Simulation summary

1. ordered Mg0.75Zn0.25Sn0.5Si0.5O3 [R3]: RPBE (remark: doubtful) harmonic mean of the directional hole effective masses 3.550 mₑ
2. 3R-MoS2 [R3m]: LDA harmonic mean of the directional hole effective masses 0.663 mₑ [observed: MoS2 (2H, P63/mmc): hole mass = 0.8 m_e (in the basal plane, 20 K, ARPES)]
3. ordered W0.5Mo0.5STe [Cm]: vdW-DF-C09 harmonic mean of the directional hole effective masses 0.856 mₑ
4. Mg2ZnCd3SSe5 [P3m1]: PBE harmonic mean of the directional hole effective masses 0.342 mₑ, enthalpy of mixing ΔH_mix from the P3m1 end members Mg2Zn4SSe5 and Mg2Cd4SSe5 18.91 meV/atom
5. ordered ZnS0.6Se0.2Te0.2 [Imm2]: PBEsol (remark: doubtful) harmonic mean of the directional hole effective masses 0.469 mₑ
6. Na3BiO4 [P2/c]: LAK (remark: doubtful) harmonic mean of the directional hole effective masses 3.497 mₑ
7. ordered Ga0.6Al0.4P0.2As0.8 [Cm]: PBEsol+D3(BJ) harmonic mean of the directional hole effective masses 0.149 mₑ
8. GeBi2Se2Te2 [R3m]: rev-vdW-DF2 harmonic mean of the directional hole effective masses 0.878 mₑ